Simulation summary

According to DFT (PBEsol), TaWMoP3 (space group Amm2) (+2.4% uniaxial strain along [100]) has a longest distance from W to its first shell of neighbours of 2.478 Å and a mean transverse strain of -0.850 %.

According to MACE-MPA-0 (machine-learned potential), half-Heusler CoSbTi (space group #216) (at a pressure of 6 GPa) has a volume of 16 Å³/atom.

According to HSE06@PBE, triclinic Al₃AsGa₃P₅ (space group #1) has a computed smallest direct gap of 2.321 eV.

According to DFT (PBEsol), tetragonal Ca₂NbO₆Sc (space group #123) (at a pressure of 3 GPa) has a volume of 13 Å³/atom.

According to PBE+D3(BJ), cubic As₄Cu₄Sn (space group #215) has a density of states within about 0.2 eV of the Fermi level of 0.495 states/eV per atom.

At the HSE06@PBE level, Li4AlGa3O8 (space group P1) (+2.4% biaxial strain in the (001) plane, other dimensions held) shows a computed band gap of 5.3 eV.

At the DFT (PBEsol) level, trigonal HfN₂Ru (space group #164) shows a computed band gap of 0.0 eV.

According to r²SCAN+rVV10, rhombohedral AlCoNi₂ (space group #166) (in the CoCu₂Al lattice) has a density of states within about 0.2 eV of the Fermi level of 0.901 states/eV per atom, a mean Fermi velocity of 3.214 10⁵ m/s, a spin polarisation near the Fermi level of -62.55 % and a largest spin moment on one atom of 2.096 μB.

According to DFT (PBEsol), cubic Al₃Cr (space group #221) has a volume of 14 Å³/atom.

At the DFT (PBE) level, AlC₃V₄ MAX phase (space group #194) (+3% (0001) biaxial strain) shows a volume of 11 Å³/atom.

According to r²SCAN+rVV10, trigonal B₄N₃P (space group #156) (remark: doubtful: the cell may not be fully relaxed) has a volume of 11 Å³/atom.

According to PET-OMAD-S (machine-learned potential), trigonal SeSn₃Te₂ (space group #164) (-0.75% (0001) biaxial strain) has a volume of 29 Å³/atom.

According to HSEsol, orthorhombic O₄TaTi (space group #65) (in the YTaO₄ lattice) has a largest spin moment on one atom of 0.915 μB.

At the MACE-MPA-0 (machine-learned potential) level, hexagonal CdS (space group #187) (remark: doubtful: it includes the strain energy of another functional's geometry) shows a formation energy of -0.4 eV/atom. Experiment gives CdS (α (hexagonal), P63mc) a formation enthalpy of -162 kJ/mol (298 K).

At the MEAM (force field) level, rock salt NTi (space group #225) (+2% (110) biaxial strain) shows a volume of 10 Å³/atom. When unstrained NTi (Fm-3m) is measured, the volume is 9.51 Å³/atom (diffraction).

According to DFT-LDA, tetragonal Ge₂O₆TiZr (space group #107) has a volume of 13 Å³/atom.